Calculated properties

IrYO4 (space group P2_1/c, No. 14)
functional: r2SCAN
cell volume per atom: 12 Å^3/atom

VTlS2 (space group Amm2, No. 38)
functional: r2SCAN
cell volume per atom: 20 Å^3/atom

ZnInAsSe (space group R3m)
functional: HSE06
cell volume per atom: 26 Å^3/atom

BaCo2Si2 (space group I4/mmm)
functional: r2SCAN
cell volume per atom: 19 Å^3/atom

AlGaAsP (space group R3m, No. 160)
functional: r2SCAN
cell volume per atom: 22 Å^3/atom

příbramite (CuSbSe2) (space group Pnma)
functional: r²SCAN+rVV10
cell volume per atom: 24 Å^3/atom

tetradymite-type Sb2Te2Se
functional: vdW-DF-cx
cell volume per atom: 30 Å^3/atom
experiment: volume 30.32 Å³/atom (302 K, diffraction)

B20 FeGe (space group P2_13, No. 198)
functional: PBEsol
cell volume per atom: 12 Å^3/atom
experiment: volume 12.89 Å³/atom (diffraction)

Cd4OS3 (space group Pmn2_1, No. 31)
functional: r2SCAN
cell volume per atom: 23 Å^3/atom

Ti2P (space group Pnma, No. 62)
functional: r2SCAN
cell volume per atom: 15 Å^3/atom
experiment: Ti2P (P-62m): volume 14.75 Å³/atom (diffraction)

RuAlSrO5 (space group C2/c, No. 15)
functional: r2SCAN
cell volume per atom: 13 Å^3/atom

Zn2Na2O3 (space group P2_1/c, No. 14)
functional: HSE06
cell volume per atom: 13 Å^3/atom
experiment: volume 12.91 Å³/atom (diffraction)